Computed values

Compound, Symmetry, Case, experiment, Theory, Remark, Result
Ag₂La₂Si₃O₁₀, "I4/mmm, No. 139", -, -, DFT (PBEsol), -, lowest ω_opt(Γ) (< 0 if imaginary) 25.88 cm⁻¹
SnGeSi, "Pmm2, No. 25", -0.75% uniaxial deformation along [001], -, GFN1-xTB (tight binding), -, mean atomic volume 25.9 A^3/atom
TlI, -, "sheet, +4.5% in-plane biaxial strain", -, SCAN, -, ionization potential (IP) 5.83 eV
RbLaHf₂O₆, "P4/mmm, No. 123", -, -, DFT (PBEsol), -, theoretical minimum direct energy gap 3.567 eV
SnSSe, "P3m1, No. 156", +1.6% isotropic strain within the (0001) plane, -, PBE+D3(BJ), doubtful, hole effective mass mh* harmonically averaged over directions 1.094 m₀
PtMn, P4/mmm, +3% shear strain between [100] and [001], "unstrained PtMn (P4/mmm): ordered moment 4.3 μB (powder, for Mn, 295 K, neutron diffraction)", DFT (LDA), -, DOS within ~0.4 eV of EF 0.670 states/eV per atom; max. atomic spin moment ms 3.416 μ_B
ScBiFe2O6, R3, -, -, PET-OMat-S (machine-learned potential), -, lowest ω_opt(Γ) (< 0 if imaginary) 120.8 cm⁻¹
AuC12, -, sheet, -, PET-OMat-S (machine-learned potential), without LO-TO splitting, top zone-centre optical mode 1564 cm⁻¹